Formula & Space group & System & lab value & Theory & Remark & Highest zone-center phonon [cm⁻¹] \\
\hline
Hf4Ga3Al & Pmm2 & - & - & PET-OMat-S (machine-learned potential) & without LO-TO splitting & 365 \\
Li2CdIn & F-43m & - & - & r2SCAN & without LO-TO splitting & 314 \\
In3GaP4 & Amm2 & (001) plane strained biaxially by +0.75% & - & PBEsol & without LO-TO splitting & 336 \\
Ca5CrNi2O8 & P4/mmm & - & - & PBEsol & without LO-TO splitting & 533 \\
BaSrO4 & C2/m & - & - & SevenNet-0 (machine-learned potential) & without LO-TO splitting & 894 \\
Mg2Pd2TeSeO12 & C2 & - & - & MACE-MPA-0 (machine-learned potential) & without LO-TO splitting & 635 \\
α-NbO2 & I41/a & shear strain of +1.2% between the [001] and [110] directions & - & r2SCAN & without LO-TO splitting & 777 \\
Mn2O3 & R-3 & (0001) plane strained biaxially by -2% & - & r2SCAN & without LO-TO splitting & 623 \\
Nb5Al2C2N & R-3m & - & - & PET-OMat-S (machine-learned potential) & without LO-TO splitting & 624 \\
CaYPd2Sn2 & P-3m1 & - & - & HSE06 & without LO-TO splitting & 196 \\
Cd3HgSeTe3 & P3m1 & - & - & PBEsol & without LO-TO splitting & 180 \\
rock-salt NaF & Fm-3m & -0.8% biaxial strain in the (001) plane & unstrained NaF (Fm-3m): highest zone-centre phonon 250.5 cm⁻¹ & PBEsol & without LO-TO splitting & 260 \\
Sc5Ni & C2/m & - & - & PET-OMat-S (machine-learned potential) & without LO-TO splitting & 225 \\
PdAgCu3 & C2/c & - & - & PBEsol & without LO-TO splitting & 244 \\
BaCa5O6 & C2/m & - & - & rigid-ion Morse (force field) & without LO-TO splitting & 551 \\
WCo4Ga3 & P4/mmm & - & - & r2SCAN & without LO-TO splitting & 273 \\